Q: What does DFT (PBE) give for Ce1 Ge2 Ru3 in #191?
A: The volume is 17.3 Å³ per atom.

Q: What does DFT (PBE) give for Cd1 Cl2 Hg2 Se2 in #72 (nonmagnetic calculation)?
A: The density ρ is 5.68 g/cm3 and the energy of cohesion is 1.88 eV per atom.

Task: estimate the r2SCAN meta-GGA result for Pb1 Pt2 Rb2 in #72.
Answer: calculated energy band gap 0.00 eV

Q: What does r2SCAN meta-GGA give for C2 Fe1 O6 Rb1 in #113 (remark: the magnetic order is undecided)?
A: The net spin moment is 0.10 Bohr magnetons per atom.

Q: What does DFT (PBE) give for Ir2 La1 Si2 in #139?
A: The volume is 17.8 Å³ per atom.
As measured, Ir2 La1 Si2 (I4/mmm) has a volume of 17.18 Å³/atom (diffraction).

Q: What does r2SCAN meta-GGA give for monoclinic CuMnO2?
A: The net spin moment is 0.00 Bohr magnetons per atom.

Task: estimate the r2SCAN+rVV10 result for Cl3 F5 Ru2 in #5.
Answer: volume 19.3 Å³ per atom

Q: What does DFT (PBE) give for Cs1 Mg1 Te3 Y1 in #63?
A: The density ρ is 4.46 g/cm3, the E_hull (compound itself excluded from the hull) is -20 meV/atom and the energy of cohesion is 3.53 eV per atom.

Q: What does HSEsol give for Ba1 O5 Sr4 in #166?
A: The calculated energy band gap is 4.12 eV.

Q: What does r2SCAN+U give for F6 Hg2 K1 Ti1 in #2?
A: The ΔHf is -2.72 eV per atom.

Task: estimate the r2SCAN meta-GGA result for Ag1 Cs2 I6 In1 in #225.
Answer: ΔHf -1.04 eV per atom

Q: What does r2SCAN meta-GGA give for Nb1 S5 Ti4 in #187?
A: The net spin moment is 0.00 Bohr magnetons per atom.

Q: What does r2SCAN meta-GGA give for Ba2 H6 Li1 Na1 in #225?
A: The calculated energy band gap is 2.76 eV.

Q: What does r2SCAN meta-GGA give for CsAgPO4 in Cmme?
A: The density ρ is 4.55 g/cm3, the E_hull (compound itself excluded from the hull) is 13 meV/atom and the energy of cohesion is 4.41 eV per atom.

Q: What does r2SCAN+U give for Ba1 Bi2 Ni1 O6 in #4?
A: The density ρ is 8.41 g/cm3 and the E_hull (compound itself excluded from the hull) is 51 meV/atom.

Task: estimate the DFT (PBE) result for Ni1 Si2 Sr1 in #63.
Answer: volume 18.5 Å³ per atom